First-principles data

With PBE, we obtain for Y2ScInN4 (Cm, monoclinic) a harmonic mean of the directional hole effective masses of 0.583 mₑ.

With PBEsol+D3, we obtain for zinc-blende ZnTe (remark: without LO-TO splitting) a highest-frequency Γ mode without LO–TO splitting of 191 1/cm. Measurements on ZnTe (F-43m) find a highest zone-centre phonon of 176.8 cm⁻¹ (inelastic neutron scattering at room temperature).

Calculations on PbNb2O6 (R3, rhombohedral) (+1% biaxial strain in the (0001) plane) with PET-OMAD-S (machine-learned potential) yield a strain energy of 1.663 meV per atom and a direction-averaged in-plane stress σip (positive for tension) of 1.896 GPa.

Calculations on V2InC (P63/mmc, hexagonal) with PBEsol yield a cell volume per atom of 13 Å³/atom.

With LDA, we obtain for Mo2Se3Te (P3m1, trigonal) (-0.5% uniaxial strain along [11-20]) a theoretical lowest direct bandgap of 1.135 eV. Experimentally, Mo2Se3Te (alloy, P63/mmc) has an optical gap of 1.42 eV (1 layer, photoluminescence peak).

Calculations on Sn2SiGe3 (Cm, monoclinic) (+1.5% uniaxial strain along [010]) with PBEsol yield a cell volume per atom of 26 Å³/atom.

Calculations on Na2MgC2O6 (R-3) (at 2.5 GPa) with PBE yield a total (electronic + ionic) dielectric constant of 7.

With PBEsol, we obtain for Pb2ZrTiO6 (R3m, rhombohedral) a cell volume per atom of 13 Å³/atom.